Crystal, Symmetry, Case, Method, Remark, Result, observed
CuPdScSn, F-43m, "substitutional Si on the Sn site (Si_Sn), 1 in 8", r2SCAN+rVV10, -, density of states N(E) averaged over approximately E_F ± 0.4 eV 0.329 states/eV per atom, -
MnSb2Sr, P4/nmm, "(101) surface, 12.2 Å film", mBEEF, not the ground state, workfunction 4.3 eV, -
RbScTe2, R-3m, "(11-20) surface, 6.4 Å film", HSE06, -, calculated E_g 1.7 eV, -
Mo2S4V, P-1, "substitutional Ta on the vanadium site (Ta_V), 1 in 4", GGA-PBEsol, -, ΔE_sub 0.5 eV, -
ordered Cd0.25Hg0.25Zn0.5Te, I-4, -, PET-OMat-S (machine-learned potential), -, average volume per atom 33 Å3/atom, -
AgAl2Au2Sr, -, "slab cut parallel to the (11-20) plane, about 9 Å thick, with Cd for the outermost Ag", r²SCAN, -, calculated E_g 0.0 eV, -
CuPt2Zn, R-3m, "(11-20) surface, 8.3 Å film", optB88-vdW, -, calculated E_g 0.0 eV, -
FeIr2Ti3, P4/mmm, "(101) surface, 8.4 Å film", r²SCAN, -, workfunction 3.7 eV, -
Ge10SiSn, P3m1, "neutral antisite Si on the Sn sublattice (Si_Sn), 48-atom cell, from the pure elements", HSE06, doubtful: it includes the strain energy of another functional's geometry, defect formation energy -0.4 eV, -
Ge2HfNbNi, C2/m, "substitutional W on the Hf site (W_Hf), 1 in 6", PET-OMAD-S (machine-learned potential), -, ΔE_sub 2.5 eV, -
Ni7GaAs2, I4/mmm, -, PET-OMat-S (machine-learned potential), -, bulk modulus K 161 GPa, -
AlCTaZr, P63mc, -, HSE06, -, bulk modulus K 171 GPa, -
S5Sc6, C2/m, -, LDA, doubtful: it includes the strain energy of another functional's geometry, heat of formation -2.0 eV per atom, -
TaSn3S7Se, P3m1, "Nb substituting for Ta, 1 in 4", r2SCAN+D3(BJ), -, lattice constant a 3.611 Å; c-axis lattice parameter 23.88 Å; mean dopant-site bond length (CN = 6) 2.537 Å; atomic volume change ΔΩ/Ω_0 0.074 %, -
BaS3Sn, Pm-3m, -, HSE06, -, calculated E_g 0.0 eV, -
Mo2CoNiSi2, R3m, "Sn substituting for Si (4-fold site), 1 in 8", vdW-DF2, doubtful: it includes the strain energy of another functional's geometry, ΔE_sub 0.7 eV, -
BaTiO3, Amm2, -, PET-MAD-S 1.6 (machine-learned potential), -, average volume per atom 13 Å3/atom, volume = 12.87 Å³/atom (diffraction)
Ag2CuMg4, R-3m, "substitutional Ca on the Mg site (Ca_Mg) (11-fold site), 1 in 16", GGA-PBEsol, -, density of states N(E) averaged over approximately E_F ± 0.4 eV 0.345 states/eV per atom, -
BeO, P63/m, "neutral H interstitial, 36-atom cell", r²SCAN, -, net spin magnetic moment per cell 1 μB; maximum local spin moment 0.374 μB, -
AuGaSe2, I-42m, "(101) surface, 5.1 Å film", HSE06, -, γ_surf 0.2 J/m², -
TaGe2, Fmmm, -, PET-OMat-S (machine-learned potential), -, average volume per atom 17 Å3/atom, TaGe2 (P6222): volume = 15.79 Å³/atom (diffraction)
CoSn2, I4/mcm, "substitutional Nb on the Sn site (Nb_Sn), 1 in 16", r2SCAN+SOC, -, ΔE_sub 0.0 eV, -
orthorhombic EuF3, -, -, r²SCAN, -, average volume per atom 13 Å3/atom, volume = 12.74 Å³/atom (diffraction)
CuSb3Zr2, P-4m2, "substitutional Sn on the Sb site (Sn_Sb) (8-fold site), 1 in 12", SevenNet-l3i5 (machine-learned potential), -, ΔE_sub 0.4 eV, -
NbW3S6Te2, Cm, "neutral S vacancy (site 4 of 6), 24-atom cell, from the pure elements", LDA, doubtful: it includes the strain energy of another functional's geometry, defect formation energy 4.1 eV, -
orthorhombic B2Ru, -, "substitutional Ga on the B site (Ga_B), 1 in 16", optPBE-vdW, -, ΔE_sub 2.2 eV, -
BiMg2SbSr, Cm, -, r²SCAN, -, average volume per atom 31 Å3/atom, -
FeMn, R-3m, -, GGA-PBEsol, -, average volume per atom 10 Å3/atom, -
Ni5O8, C2/m, -, HSE06, not the ground state, calculated largest E_g near the Fermi energy 1.631 eV; calculated highest occupied to lowest unoccupied eigenvalue gap 1.631 eV; maximum local spin moment 1.680 μB, -
Hf3Zr2ScCoBi2, Ama2, -, MACE-MPA-0 (machine-learned potential), -, heat of formation -0.3 eV per atom, -
chalcopyrite CdP2Si, -, "substitutional N on the P site (N_P), 1 in 16", MACE-MPA-0 (machine-learned potential), -, ΔE_sub 0.0 eV, -
Au2LaNi, Cmcm, -, GGA-PBEsol, -, density of states N(E) averaged over approximately E_F ± 0.2 eV 0.525 states/eV per atom, -